Calculated properties

crystal; symmetry; theory; remark; energy of formation [eV/atom]; measured
Pd₂YSb₂; #129; DFT-PBE; -; -0.70; -
Ir₃Ru₇; #187; DFT (LDA); -; 0.00; -
Pb3SiO8; Cmmm; LAK; doubtful: it includes the strain energy of another functional's geometry; -1.36; -
Ni₄PtRuSi₆; #121; PET-OMat-S (machine-learned potential); -; -0.28; -
Ta2Se5; P2/m; PET-MAD-S 1.6 (machine-learned potential); -; -0.51; -
Pt₂TiSeTe₅; #156; DFT-PBE; doubtful: it includes the strain energy of another functional's geometry; -0.47; -
MgGeN₂; #160; PET-OMAD-S (machine-learned potential); -; -0.49; -
Mo₂Ti₄BN; #164; DFT-PBE; -; -0.43; -
NiY₂Si₄O₁₂; #12; PBE+U; -; -3.29; -
ordered Hf₀.₂₅Zr₀.₇₅S₂; #47; MACE-MPA-0 (machine-learned potential); -; -1.28; -
BiCdSrF; #129; DFT-PBEsol; -; -1.69; -
NiLu₂Si₃; #187; PET-OMat-S (machine-learned potential); -; -0.65; -
ordered CdS₀.₈Se₀.₂; #160; PET-MAD-S 1.6 (machine-learned potential); -; -0.81; -
NbAlP₂Cl₂; #10; PBE+D3(BJ); -; -0.47; -
Mn₄Ir₂O₉; #165; PBE+U; -; -1.63; -
LuCu2InO4; P-3m1; MACE-MPA-0 (machine-learned potential); -; -1.94; -
AlMn₂VO₆; #146; DFT (r2SCAN); "not the ground state; doubtful: it includes the strain energy of another functional's geometry"; -2.49; -
W₂SO₉; #65; vdW-DF2; doubtful: it includes the strain energy of another functional's geometry; -1.49; -
ZrHf₂SiO₈; #25; AM05; doubtful: it includes the strain energy of another functional's geometry; -3.13; -
Mg₂Pt; #225; DFT-PBE; -; -0.63; Mg2Pt (I4/mcm): formation enthalpy -195.6 kJ/mol, or -0.6758 eV/atom (powder, 298 K, solution calorimetry in tin)
SnHfS₄; #7; TPSS; doubtful: it includes the strain energy of another functional's geometry; -0.89; -
AlInSc₄N₆; #8; PET-OMAD-S (machine-learned potential); -; -1.53; -
Eu₃GeSi; #65; PBE+U; -; -0.47; -
Sn₆S; #163; rev-vdW-DF2; -; -0.08; -
L11 CoPt; R-3m; DFT-PBE; -; -0.03; CoPt (P4/mmm): formation enthalpy -0.139 eV/atom (ordered)
AlYO₃; #155; DFT (r2SCAN); doubtful: it includes the strain energy of another functional's geometry; -3.44; AlYO3 (perovskite, Pnma): formation enthalpy -1813.4 kJ/mol (298 K)
Sb₂Te₃; #62; SevenNet-l3i5+D3(BJ) (machine-learned potential); -; -0.09; Sb2Te3 (rhombohedral, R-3m): formation enthalpy -56.5 kJ/mol, or -0.117 eV/atom (298 K)
InTi; #221; DFT (r2SCAN); -; -0.10; -
Hf₂S₂SeTe; #156; DFT (LDA); -; -1.31; -
SiO₂; #20; DFT (LDA); -; -3.00; SiO2 (phase not stated): formation enthalpy -217.7 kcal/mol (298 K, crystalline)
HfB₁₂; #225; PET-OMat-S (machine-learned potential); -; -0.19; -
cubic perovskite TiPbO₃; -; DFT-PBE; -; -2.25; TiPbO3 (tetragonal, P4mm): formation enthalpy -1145.2 kJ/mol, or -2.3738 eV/atom (298 K)